First-principles data

Crystal, Symmetry, Case, observed, Method, Remark, Result
weberite-type La3TaO7, Cmcm, -, -, r2SCAN+D3(BJ)+SOC, -, volume 14.8 Å³ per atom
ordered AlP0.8As0.2, I-4m2, -, -, MS-B86bl, -, volume 21.3 Å³ per atom
Sc2Ag3, I4/mmm, -, -, PET-OMat-S (machine-learned potential), without LO-TO splitting, highest zone-center phonon frequency 207 cm⁻¹
ordered Hg0.125Zn0.875S0.75Te0.25, P3m1, "(0001) plane strained biaxially by +3%, remaining dimensions unchanged", -, r2SCAN+SOC, -, theoretical band gap 0.19 eV
In2Ga4AsP3Sb2, C2, -, -, PET-OMat-S+D3(BJ) (machine-learned potential), -, lowest optical phonon at the zone centre (negative if imaginary) 39.97 cm⁻¹
hexagonal GaTe, P63/mmc, -, -, HSE06+D3(BJ), -, lowest optical phonon at the zone centre (negative if imaginary) 25.28 cm⁻¹
Na2AcYTe3S, Pm, -, -, PBEsol, -, longitudinal speed of sound in a polycrystal 2.993 km/s; transverse speed of sound in a polycrystal 1.754 km/s; elastic Debye temperature 183.4 K
ordered NaBa0.5Sr0.5As, P-4m2, -, -, HISS, -, theoretical smallest direct gap 2.034 eV; hole mass (harmonic mean over directions) 1.113 m_e; shear modulus (Hill average) 14.65 GPa; Young's modulus (Hill average) 37.83 GPa; elastic constant C11 49.81 GPa; elastic constant C12 24.92 GPa
BeMg4S4Te, R3m, -, -, r2SCAN, -, volume 23.0 Å³ per atom
TlAlS2, I-4m2, -, -, revTPSS, -, formation energy -0.84 eV per atom
ScPtRhZn, I-4m2, -, -, MACE-MPA-0 (machine-learned potential), without LO-TO splitting, highest zone-center phonon frequency 233 cm⁻¹
Ag3VS2Se2, Cmm2, -, -, r2SCAN+D3(BJ), -, formation energy -0.40 eV per atom
SrY2F8, C2/m, "uniaxial ε_[001] = -1.5%, ε⊥ = 0", -, HISS, -, theoretical smallest direct gap 10.65 eV
AlN, R3m, -, AlN (P63mc): volume 10.43 Å³/atom (diffraction), MEAM (force field), -, volume 10.4 Å³ per atom
TiSiC2, P-4m2, under 15 GPa pressure, -, r2SCAN, -, theoretical band gap 0.79 eV
LaZnHfAs3, P21/m, -, -, HSE06, -, formation energy -1.10 eV per atom
stannite Cu2HgSiTe4, I-42m, +1.6% axial strain in the [100] direction, -, PBEsol, -, theoretical band gap 0.00 eV
HfPt2In, P4/mmm, -, -, PBEsol, -, "resistivity times mean free path, ρλ (in the basal plane) 13.04 10⁻¹⁶ Ω m²; resistivity times mean free path, ρλ (along c) 13.67 10⁻¹⁶ Ω m²"
NbWO4, Cmmm, -, -, PBEsol, -, formation energy -2.26 eV per atom
Ti5AlMo3Ni3, Cmm2, -, -, PBEsol, -, transverse speed of sound in a polycrystal 2.712 km/s; elastic Debye temperature 376.4 K
CoAgCu3, R3m, -, -, HSE06, -, theoretical band gap 0.00 eV
BaSi2, P6/mmm, -1% biaxial strain in the (11-20) plane, -, PBEsol, -, "density of states within about 0.2 eV of the Fermi level 0.571 states/eV per atom; mean Fermi velocity 5.430 10⁵ m/s; energy relative to the unstrained cell 0.911 meV/atom; mean in-plane stress, positive in tension -0.709 GPa"
Ir3In2Al, P4/mmm, -, -, PBEsol, -, bulk modulus 213 GPa
Li2TiN2, P-3m1, +2.4% uniaxial strain along [1-100], -, PBEsol, -, lowest optical phonon at the zone centre (negative if imaginary) 66.88 cm⁻¹; mean electronic relative permittivity 10.33; long-wavelength refractive index (mean over directions) 3.214
ZrNbSb, I4/mmm, (100)-plane biaxial strain: +1%, -, PET-MAD-S 1.6 (machine-learned potential), -, "energy relative to the unstrained cell 0.778 meV/atom; mean in-plane stress, positive in tension 0.638 GPa"
Sb4Se3, R-3m, +1% axial strain in the [1-100] direction, -, MACE-MPA-0+D3(BJ) (machine-learned potential), -, "energy relative to the unstrained cell 0.316 meV/atom; uniaxial stress, positive in tension 0.379 GPa"
Nb3V2Cr, Cmmm, (001)-plane biaxial strain: +2.4%, -, rMS-RPBEl, doubtful: it relaxed to a cell whose proportions differ from the given one's by over 8%, "density of states within about 0.2 eV of the Fermi level 1.473 states/eV per atom; energy relative to the unstrained cell 12.58 meV/atom; mean in-plane stress, positive in tension 5.469 GPa"
Mg3Sc2Rh, P4/mmm, -, -, PBEsol, -, formation energy -0.35 eV per atom
ScRhNiIn, F-43m, -, -, PET-OMat-S (machine-learned potential), -, bulk modulus 131 GPa
Sn2PtS3Se3, P3m1, +1.2% axial strain in the [0001] direction, -, r2SCAN+rVV10, -, volume 23.3 Å³ per atom
CaZrN2, R-3m, -, -, HSE06, -, volume 13.2 Å³ per atom
ordered Ga0.25Al0.75As0.75Sb0.25, R3m, -, -, PET-OMat-S (machine-learned potential), -, elastic constant C44 32.24 GPa; highest zone-centre vibration of the computed cell 357.7 cm⁻¹; Poisson's ratio (Hill average) 0.247; Vickers hardness (empirical estimate) 5.448 GPa; longitudinal speed of sound in a polycrystal 5.121 km/s; transverse speed of sound in a polycrystal 2.967 km/s